Computed values

At the HSEsol level, Ba4As3 (I-43d) shows a net magnetic moment of 0.1 μB per atom.

At the r²SCAN level, Ag2Pd5Gd (Immm, orthorhombic) (remark: the magnetic order is undecided) shows a net magnetic moment of 0.0 μB per atom.

According to r²SCAN, Mn2Rb3Br7 (P6_3, hexagonal) (remark: the magnetic order is undecided) has a net magnetic moment of 0.0 μB per atom.

According to r2SCAN+rVV10, calcite-type GaBO3 (R-3c) has a net magnetic moment of 0.0 μB per atom.

At the r²SCAN level, Pb12Ni2Ca3 (I4/mmm, tetragonal) shows a net magnetic moment of 0.0 μB per atom.

According to r2SCAN+D4, BiBr3 (P4_2/m, tetragonal) has a net magnetic moment of 0.0 μB per atom.

According to r²SCAN, Cs2S2 (Immm) has a net magnetic moment of 0.0 μB per atom.

According to r2SCAN+rVV10, Pb2HF10P (P-1, triclinic) has a net magnetic moment of 0.0 μB per atom.

At the r²SCAN level, SrRuO3 (Pnma) shows a net magnetic moment of 0.4 μB per atom. Measurements on it find a net moment of 0.324 μB/atom (roughly, extrapolated to 0 K, by SQUID magnetometry, on a single crystal).

At the r²SCAN level, Mo3LiSe3 (C2/m, monoclinic) shows a net magnetic moment of 0.0 μB per atom.

According to GGA-PBE, BaB2Se4 (Cccm, orthorhombic) has a net magnetic moment of 0.0 μB per atom.

According to GGA-PBE, Y2UTe6 (Immm) has a net magnetic moment of 0.0 μB per atom.

According to r²SCAN, Ta3Mn3C (P-31m) has a net magnetic moment of 0.0 μB per atom.

According to GGA-PBE, VAgO3 (C2, monoclinic) has a net magnetic moment of 0.0 μB per atom.

According to r2SCAN+rVV10, matlockite-type BaIF (P4/nmm, tetragonal) has a net magnetic moment of 0.0 μB per atom.

According to r2SCAN+rVV10, fergusonite NbGdO4 has a net magnetic moment of 0.0 μB per atom.